When HfSO₅ in Pnma, No. 62 is calculated with SevenNet-0 (machine-learned potential) (remark: without LO-TO splitting), the ω_max(Γ) is 1220 cm^-1.
When unstrained Ti5Sn3 (P63/mcm) is measured, the volume is 19.13 Å³/atom (diffraction). When intermetallic Ti₅Sn₃ in P6₃/mcm, No. 193 (+2.4% biaxial strain in the (0001) plane) is calculated with PBE, the cell volume per atom is 20.0 Å³ per atom.
We ran PBEsol on intermetallic Ru₃Co₄Ni in Amm2, No. 38 (on the lattice of Fe3Co4Ni) and found that its calculated band gap is 0.00 eV.
We ran revPBE on intermetallic VMn₂Sn in Ama2, No. 40 (remark: doubtful) and found that its magnetization M is 0.73 μ_B/atom.
We ran PBE on La₄N₂O₃ in P-6m2, No. 187 and found that its cell volume per atom is 18.4 Å³ per atom.
We ran PBE on intermetallic W₂CoNi in Pmmm, No. 47 (+2.25% biaxial strain in the (001) plane, other dimensions held) and found that its average nearest-neighbor distance is 2.651 Å, its shortest Co nearest-neighbour distance is 2.664 Å and its longest Co–neighbour distance in the first coordination sphere is 2.730 Å.
When intermetallic Ni₂RuCuAl₂ in P-4m2, No. 115 (at 20 GPa) is calculated with PBE, the density of states within about 0.2 eV of the Fermi energy is 0.798 states/eV per atom.
We ran r2SCAN on an atomically thin sheet of molybdenum telluride MoTe₂ (remark: doubtful) and found that its density of states within about 0.2 eV of the Fermi energy is 0.153 states/eV per atom.
We ran r2SCAN on Sn₂HfSiO₈ in P2, No. 3 and found that its ρ is 7.298 g/cc, its average nearest-neighbor distance is 1.896 Å, its lattice parameter a is 4.625 Å, its lattice constant b is 5.571 Å, its cell length c is 5.052 Å and its β angle of the conventional unit cell is 91.10 degrees.
When CsCl-type MgSc (-1% uniaxial strain along [110]) is calculated with r2SCAN, the lowest zone-center optical phonon frequency (negative if imaginary) is 267.8 cm^-1.
We ran PBE on Ti₂Si₃C₅ in R3m, No. 160 (on the lattice of Zr2Si3C5) (remark: doubtful) and found that its static relative permittivity is 20.3.
We ran PBE on the cadmium manganese telluride CdMn₂Te₃ in P3m1, No. 156 (+1% uniaxial strain along [0001]) and found that its density of states within about 0.4 eV of the Fermi energy is 0.291 states/eV per atom, its maximum local spin moment is 4.090 μ_B, its energy difference ΔE with respect to the unstrained lattice is 0.354 meV per atom and its σ (uniaxial, tension positive) is 0.492 GPa.
When ScAlN2 in P3m1 (on the lattice of GaAlN2) is calculated with GW (G0W0 from PBE), the calculated minimum direct energy gap is 4.351 eV.
We ran PBEsol on ilmenite CdSnO₃ in R-3, No. 148 (-1% biaxial strain in the (0001) plane) and found that its cell volume per atom is 12.9 Å³ per atom.
We ran LDA on the lead germanide PbGe₇ in P3m1, No. 156 and found that its density of states within about 0.2 eV of the Fermi energy is 0.130 states/eV per atom.
We ran PET-OMAD-S (machine-learned potential) on TiTaSi4 in F222 and found that its cell volume per atom is 14.1 Å³ per atom.
We ran PBE+U on Zn₂VSeO₇ in P2₁, No. 4 and found that its cell volume per atom is 14.2 Å³ per atom.
We ran r2SCAN on HfGeO4 in I41/a and found that its calculated band gap is 4.94 eV.
We ran GW (G0W0 from PBE) on the aluminum chloride AlCl₃ in C2/m, No. 12 and found that its calculated band gap is 7.89 eV.
We ran PBE+D3(BJ) on ordered NbWS₀.₅Se₃.₅ in Pm, No. 6 (+2% biaxial strain in the (001) plane, other dimensions held) and found that its average nearest-neighbor distance is 2.524 Å, its shortest Se nearest-neighbour distance is 2.540 Å and its longest Se–neighbour distance in the first coordination sphere is 2.622 Å.
We ran GFN1-xTB (tight binding) on CuPt-ordered InP₀.₅As₀.₅ and found that its cell volume per atom is 27.2 Å³ per atom.
Experiment gives MnP (Pnma) a volume of 12.34 Å³/atom (diffraction). When MnP in Pnma is calculated with PBEsol, the cell volume per atom is 11.5 Å³ per atom.
We ran PBE on the cobalt nickel silicide Co₃Ni₂Si₁₀ in I4/mmm, No. 139 (-1.6% biaxial strain in the (110) plane) and found that its density of states within about 0.4 eV of the Fermi energy is 0.220 states/eV per atom, its energy difference ΔE with respect to the unstrained lattice is 4.347 meV per atom and its mean in-plane stress σ_∥ (positive = tensile) is -3.362 GPa.
We ran PBE on ordered AlP₀.₇₅As₀.₂₅ in R3m, No. 160 and found that its directional harmonic mean hole mass ⟨1/m_h*⟩⁻¹ is 0.338 m₀.